First-principles data

compound, symmetry, case, functional, remark, result, observed
La4Au2O9, Pbcn, -, r2SCAN meta-GGA, -, "electronic permittivity 4.83; lowest optical vibration at Γ 51 cm⁻¹; highest vibration at Γ, with the longitudinal shift 642 cm⁻¹; mean frequency of the polar vibrations 153 cm⁻¹", -
K2Sn(BO3)2, R-3m, -, r2SCAN meta-GGA, -, volume 12.5 Å³ per atom, -
Na4NiO4, P-1, -, r2SCAN+U, -, "share of the positive part of the expansion at 300 K that modes with a negative Grüneisen parameter cancel, by r2SCAN+U 1 %; mean linear thermal expansion at 300 K in the full quasi-harmonic approximation by r2SCAN+U 18.1 10⁻⁶/K", -
Y3AlSe6, Cmc21, -, r2SCAN meta-GGA, -, energy of formation -1.89 eV per atom, -
Nd3Rh7Sb4, C2/m, (112) surface plane, r2SCAN meta-GGA, -, surface energy 1.15 J/m², -
SrPrCuSe3, Pnma, -, r2SCAN+rVV10, -, shear modulus 28 GPa; Young's modulus 71 GPa, -
manganese orthotitanate, Imma, -, r2SCAN+U, -, volume 11.7 Å³ per atom, Mn2TiO4 (Fd-3m): volume = 11.67 Å³/atom (diffraction)
ZnBe3Te4, I-42m, "temperature: 600, bands: hse06, carriers: electrons, doping: 19", strained cells' stresses (r2SCAN+rVV10), -, "longitudinal modulus, as AMSET was given it 108 GPa", -
NiVO4, C2/c, -, r2SCAN meta-GGA, -, bulk modulus 98 GPa, -
BaVTeO6, P-31c, -, Boltzmann equation in r2SCAN, -, "share of the lattice thermal conductivity that is tunnelling between modes at 300 K by the Boltzmann equation in r2SCAN 9.03 %; mean width of the phonons, as a share of their frequency, at 300 K by the Boltzmann equation in r2SCAN 2.47 %", -
CuGeAsS, Pca21, -, r2SCAN meta-GGA, -, net moment 0.00 μB per atom, -
WTeSe, P-3m1, -, r2SCAN+D4, -, lattice thermal conductivity along a at 300 K by the Boltzmann equation in r2SCAN 32.97 W/(m K); lattice thermal conductivity along b at 300 K by the Boltzmann equation in r2SCAN 32.97 W/(m K); lattice thermal conductivity along c at 300 K by the Boltzmann equation in r2SCAN 1.80 W/(m K); share of the heat-carrying phonons' scattering that is by four-phonon collisions at 300 K by the Boltzmann equation in r2SCAN 3.0 %; free path beyond which half of the heat is carried at 300 K by the Boltzmann equation in r2SCAN 129.9 nm; mean lattice thermal conductivity with one isotope of each element at 300 K by the Boltzmann equation in r2SCAN 23.57 W/(m K), -
Nd4As3Te, Cmmm, -, r2SCAN meta-GGA, -, resistivity at 300 K 23.8 μΩ cm, -
AgCuAl2Te4, I-4, -, an optimally tuned hybrid (PBE-based), -, tuned share of exact exchange at short range 34.1 %; spread of the Wannier function that it's tuned on 3.15 Å², -
CoGa2S4, I-4, -, Boltzmann equation in r2SCAN, -, "share of the lattice thermal conductivity that is tunnelling between modes at 300 K by the Boltzmann equation in r2SCAN 0.00 %; mean width of the phonons, as a share of their frequency, in r2SCAN at 300 K 0.6 %", -
NiWO4, P2/c, -, Boltzmann equation in r2SCAN+U, without scattering by spins, ratio of the best direction's lattice thermal conductivity to the worst's at 300 K by the Boltzmann equation in r2SCAN+U 1.79; lattice thermal conductivity in its worst direction at 300 K by the Boltzmann equation in r2SCAN+U 6.89 W/(m K); mean lattice thermal conductivity in r2SCAN+U at 300 K 9.22 W/(m K), -
Cu2CdSnTe2S2, Fmm2, -, HSE06 hybrid DFT, -, lattice thermal conductivity in its best direction at 300 K by the Boltzmann equation in HSE06 3.71 W/(m K), -
In2AlN3, Cm, (010) surface, r2SCAN meta-GGA, -, ionization potential 5.44 eV, -
Ti2GaSi3, C2, (130) surface, r2SCAN meta-GGA, -, surface energy 1.58 J/m², -
Sc2GeTe4, C2/m, -, G0W0 from r2SCAN (with r2SCAN's spin-orbit coupling added), -, calculated excess of the least direct gap over the band gap by G0W0 with spin-orbit coupling 0.40 eV, -
Zr5Ga4, P63/mcm, -, r2SCAN meta-GGA, -, ratio of the second-greatest to the greatest of the three principal plasma energies 0.46; share of sunlight that a flat surface absorbs 45 %; plasmonic quality −ε1/ε2 at 1550 nm 0.27; reflectance at 1550 nm 66 %; contrast of the reflectance between polarisations at 1550 nm 20 points, -
Co2NiGe2, Pmma, (013) surface plane, r2SCAN meta-GGA, -, surface energy 1.65 J/m², -
Cu2HgSnTe2Se2, C2, -, Boltzmann equation in r2SCAN+rVV10, -, "share of the lattice thermal conductivity that is tunnelling between modes at 300 K by the Boltzmann equation in r2SCAN 4.25 %; mean width of the phonons, as a share of their frequency, at 300 K by the Boltzmann equation in r2SCAN 3.36 %", -
BiClF8, P-1, -, HSE06+D3, -, calculated least direct gap 4.60 eV; density 4.15 g/cm³; energy above competing phases -18 meV/atom, -